Calculated properties

[r2SCAN] tetragonal Al2MnTi [P4/mmm, #123]: mean density of states in a window of roughly ±0.4 eV centred on E_F = 0.675 states/eV per atom, spin polarization P close to the Fermi level = -23.84 %, maximum local spin moment = 3.225 Bohr magnetons
[PBEsol] monoclinic Fe3Ni8Pt [P2/m, #10], Pt_Ni^0 defect (site 5 of 5), 24-atom supercell: mean density of states in a window of roughly ±0.4 eV centred on E_F = 0.903 states/eV per atom, spin polarization P close to the Fermi level = -57.11 %, total magnetization of the cell = 27.97 Bohr magnetons, maximum local spin moment = 2.903 Bohr magnetons
[HSE06] orthorhombic Ga3Rh4Sc [Pmmm, #47], Vac_Rh^0 defect (next to 6 Ga, 6 Rh and 2 Sc), 32-atom supercell, referenced to the pure elements (remark: doubtful: it includes the strain energy of another functional's geometry): E_f = 2.23 eV
[r2SCAN] monoclinic Ge2Se6Sn [C2/c, #15]: ΔH_f = -0.30 eV per atom
[r2SCAN+rVV10] tetragonal MnNb2Ta2(001) surface [I4/mmm, #139], 8.1 Å thick: vacuum work function = 4.20 eV
[r2SCAN] Sr4Sn3Si [Pmm2]: mean density of states in a window of roughly ±0.4 eV centred on E_F = 0.396 states/eV per atom
[SevenNet-0 (machine-learned potential)] orthorhombic CuGe2Mn5 [Amm2, #38] (remark: doubtful: it relaxed to a cell whose proportions differ from the given one's by over 8%): compression modulus = 85 GPa
[LDA] chalcopyrite silver aluminium diselenide: theoretical widest band gap in the vicinity of the Fermi level = 1.024 eV, theoretical energy of the lowest unoccupied state relative to the highest occupied state = 1.024 eV; vs experimental value: band gap = 2.55 eV
[r2SCAN+rVV10] orthorhombic MoTa2Ti [Immm, #71], W_Ta defect, 1/18 substitution: mean density of states in a window of roughly ±0.4 eV centred on E_F = 1.069 states/eV per atom
[r2SCAN] tetragonal AuBa2Ge3Pd4 [P-4m2, #115], Pd_Ge^0 defect (4-fold site), 30-atom supercell, referenced to the pure elements: E_f = -0.19 eV
[PBEsol] Ca3TaN3 [Cmcm], (001) surface, 7.6 Å film: theoretical band gap = 0.25 eV
[BEEF-vdW] monoclinic CaGa2La2Ni4 [C2/m, #12]: mean density of states in a window of roughly ±0.4 eV centred on E_F = 0.665 states/eV per atom